Calculations on hexagonal Zr3Ta2Si3 in P63/mcm with MACE-MPA-0 (machine-learned potential) (remark: without LO-TO splitting) yield a highest Γ-point phonon frequency of 353 cm-1.
Calculations on chalcopyrite ZnGeAs2 ([001] axis strained uniaxially by +1%) with DFT-LDA (remark: without LO-TO splitting) yield a highest Γ-point phonon frequency of 277 cm-1. As measured, unstrained ZnGeAs2 (I-42d) has a highest zone-centre phonon of 276 cm⁻¹ (room-temperature micro-Raman).
Calculations on cubic RuCoCu2 in Fm-3m with SevenNet-l3i5 (machine-learned potential) (remark: without LO-TO splitting) yield a highest Γ-point phonon frequency of 254 cm-1.
With DFT (PBE), we obtain for a sheet of TaS2 (remark: without LO-TO splitting) a highest Γ-point phonon frequency of 366 cm-1.
Calculations on hexagonal Cs5AgTe3 in P-62m with PET-OMat-S (machine-learned potential) (remark: without LO-TO splitting) yield a highest Γ-point phonon frequency of 118 cm-1.
Calculations on orthorhombic ZrNb7N8 in Cmmm with PET-OMAD-S (machine-learned potential) (remark: without LO-TO splitting) yield a highest Γ-point phonon frequency of 624 cm-1.
With DFT (PBE), we obtain for a nanosheet of ordered AlTe0.5Se0.5 (remark: without LO-TO splitting) a highest Γ-point phonon frequency of 434 cm-1.
Calculations on tetragonal CdSn3O4 in P4mm with PBE+D3(BJ) (remark: without LO-TO splitting) yield a highest Γ-point phonon frequency of 510 cm-1.
Calculations on trigonal Sc2AlN3 in P-3m1 with optB86b-vdW (remark: without LO-TO splitting) yield a highest Γ-point phonon frequency of 698 cm-1.
Calculations on orthorhombic Li2TiMoO6 in Pmm2 with CHGNet 0.3.0 (machine-learned potential) (remark: doubtful: it relaxed to a cell whose proportions differ from the given one's by over 8%; without LO-TO splitting) yield a highest Γ-point phonon frequency of 790 cm-1.
With SevenNet-l3i5 (machine-learned potential), we obtain for trigonal Si2HfCN2 in P3m1 (remark: without LO-TO splitting) a highest Γ-point phonon frequency of 833 cm-1.
With optB88-vdW, we obtain for 1T-HfSe2 (+1.6% isotropic strain within the (0001) plane) (remark: without LO-TO splitting) a highest Γ-point phonon frequency of 211 cm-1.
With SevenNet-0 (machine-learned potential), we obtain for GaC2N in P2221 (remark: doubtful: it relaxed to a cell whose proportions differ from the given one's by over 8%; without LO-TO splitting) a highest Γ-point phonon frequency of 906 cm-1.
With MACE-MPA-0 (machine-learned potential), we obtain for rhombohedral ScGaMgO4 in R3m (remark: without LO-TO splitting) a highest Γ-point phonon frequency of 618 cm-1.
Calculations on hexagonal Ag3Au3Sn2 in P-6m2 with MACE-MPA-0 (machine-learned potential) (remark: without LO-TO splitting) yield a highest Γ-point phonon frequency of 126 cm-1.
With PET-OMat-S (machine-learned potential), we obtain for Rb2PtSi2 in P-3m1 (remark: without LO-TO splitting) a highest Γ-point phonon frequency of 650 cm-1.